- Ni2Mo in C2/c: PBEsol lowest optical phonon frequency at Γ (imaginary shown as negative) 108.0 cm⁻¹, λe-ph 0.354, electron mean free path at room temperature 4.621 nm
- anatase TiO2 in I41/amd, +0.75% uniaxial strain along [100]: PBEsol volume per atom 11.3 Å³ per atom [measured: unstrained TiO2 (I41/amd): volume = 11.35 Å³/atom (298 K, diffraction)]
- AlPd2Ta in P4/mmm: r2SCAN lattice constant a 2.886 Å, lattice parameter c 7.232 Å, crystallographic density Dx 11.60 g/cm^3, average nearest-neighbor distance 2.664 Å, mean interatomic distance between palladium and its 13 nearest neighbouring atoms 2.816 Å
- AlHf2 in I4/mcm, same cell size and shape as Hf2Si: r2SCAN lowest optical phonon frequency at Γ (imaginary shown as negative) 90.99 cm⁻¹